Benchmark for TlCu(SeO4)(OH) (P21/m)

### Volume
| source | value | notes |
|---|---|---|
| r2SCAN+U | 13.71 Å³/atom | calculated |
| r2SCAN+rVV10 | 13.24 Å³/atom | calculated |
| r2SCAN | 13.73 Å³/atom | calculated |
| lab | 13.69 Å³/atom | diffraction |